With PW91, we obtain for a sheet of HfTiS2Se2 (+1% uniaxial strain along a shortest lattice vector) an electron affinity of 5.4 eV.

With LDA, we obtain for MnNiS₂ [P4/mmm, no. 123] a density of states within about 0.4 eV of the Fermi level of 0.721 states/eV per atom, a spin polarisation near the Fermi level of -16.76 %, a largest spin moment on one atom of 3.131 μB and an energy relative to the R-3m order of -13.14 meV/atom.

Calculations on CaCdF₄ [P4/mmm, no. 123] (-0.8% biaxial strain in the (100) plane) with revPBE yield a calculated band gap of 4.3 eV.

With PBEsol, we obtain for WRuO₄ [Cmmm, no. 65] (-0.75% biaxial strain in the (100) plane) a density of states within about 0.2 eV of the Fermi level of 0.455 states/eV per atom, an energy relative to the unstrained cell of 2.583 meV/atom and a mean in-plane stress, positive in tension of -4.931 GPa.

Calculations on PdTi₃Ge₂Si₂ [Pm, no. 6] with PBEsol yield a density of states within about 0.2 eV of the Fermi level of 0.656 states/eV per atom.

With PBEsol, we obtain for La5AlO9 [R3] a formation energy of -3.4 eV/atom.

With PET-MAD-S 1.6+D3(BJ) (machine-learned potential), we obtain for MgHgS₂ [P-4m2, no. 115] a volume of 24 Å³/atom.

Calculations on SnC₇ [P-43m, no. 215] with PBE yield a volume of 8 Å³/atom.

With PBEsol, we obtain for yttrium phosphide (YP) [Fm-3m, no. 225] a density of states within about 0.2 eV of the Fermi level of 0.116 states/eV per atom, a shear modulus (Hill average) of 61.75 GPa, a Young's modulus (Hill average) of 151.2 GPa, an elastic constant C11 of 220.8 GPa, an elastic constant C12 of 26.99 GPa and an elastic constant C44 of 45.30 GPa.

With PBE0@PBE, we obtain for Cd2ZnSe3 [I-4m2] (-2% biaxial strain in the (001) plane) a calculated smallest direct gap of 2.145 eV. In experiments on unstrained Cd2ZnSe3 (alloy, P63mc), the band gap is 1.99 eV (295 K, photoluminescence).

With PBE, we obtain for a 2D form of tin diselenide (SnSe₂) (-1.2% biaxial strain in its plane) a lowest optical phonon at the zone centre (negative if imaginary) of 105.5 cm⁻¹.

Calculations on TaNbV₂O₁₀ [Pm, no. 6] (+2.4% biaxial strain in the (100) plane) with r²SCAN (remark: doubtful: two programs disagree under PBEsol) yield a shortest distance from V to its first shell of neighbours of 1.597 Å.

With LDA, we obtain for Cd₃Zn₅O₈ [Amm2, no. 38] (on the lattice of Mg3Zn5O8) a calculated smallest direct gap of 0.233 eV.

With PBEsol, we obtain for fcc tungsten a density of 19.07 g/cm³, a mean distance to the nearest neighbour of 2.829 Å, a lattice constant a of 4.001 Å and a mean distance from the W site to its 12 nearest neighbours of 2.829 Å. When W (A2, Im-3m) is measured, the density is 19.35 g/cm³. When W (γ (fcc, A1), Fm-3m) is measured, a = 4.13 Å (film, 298 K).

With PBE, we obtain for HfZrO4 [P-4m2] (+3% uniaxial strain along [110], other dimensions held) an energy relative to the unstrained cell of 13.18 meV/atom and a uniaxial stress, positive in tension of 12.58 GPa.

Calculations on W2MoO9 [Cmmm] (+0.5% biaxial strain in the (001) plane) with MACE-MPA-0 (machine-learned potential) yield an energy relative to the unstrained cell of 0.990 meV/atom and a mean in-plane stress, positive in tension of 2.010 GPa.